First-principles data

When AlBr3 (P21/c) is measured, the volume is 33.86 Å³/atom (diffraction). r²SCAN0 gives aluminum tribromide [P21/c, #14] a mean atomic volume of 35.5 Å³/atom. Measurements on Si2ON2 (Cmc21) find a volume of 11.76 Å³/atom (diffraction). r²SCAN gives disilicon dinitride oxide [Cmc21, #36] a mean atomic volume of 11.9 Å³/atom. PBE gives spinel zinc cobaltite a mean atomic volume of 9.7 Å³/atom. In experiments on URu2Si2 (I4/mmm), the volume is 16.32 Å³/atom (diffraction). HSE06 gives URu2Si2 [I4/mmm, #139] a mean atomic volume of 16.4 Å³/atom. When Fe2O3 (R-3c) is measured, the volume is 10.06 Å³/atom (diffraction). RPBE gives alpha-iron(III) oxide [R-3c, #167] a mean atomic volume of 10.4 Å³/atom. PBEsol gives chalcopyrite manganese germanium diphosphide a mean atomic volume of 19.3 Å³/atom. When CaNb2O6 (Pbcn) is measured, the volume is 12.41 Å³/atom (diffraction). BEEF-vdW predicts that columbite calcium metaniobate has a mean atomic volume of 13.2 Å³/atom. When AgAuTe4 (P2/c) is measured, the volume is 27.76 Å³/atom (diffraction). OFR2 gives AgAuTe4 [P2/c, #13] a mean atomic volume of 27.8 Å³/atom. r²SCAN+D3 predicts that CaZn2 [Imma, #74] has a mean atomic volume of 20.1 Å³/atom. As measured, As2Te3 (C2/m) has a volume of 28.25 Å³/atom (diffraction). r²SCAN predicts that α-arsenic tritelluride [C2/m, #12] has a mean atomic volume of 30.8 Å³/atom. In experiments on Ag2CrO4 (Pnma), the volume is 13.99 Å³/atom (diffraction). SCAN gives silver(I) chromate [Pnma, #62] a mean atomic volume of 13.6 Å³/atom. r²SCAN gives MgNi3C [Pm-3m, #221] a mean atomic volume of 10.8 Å³/atom.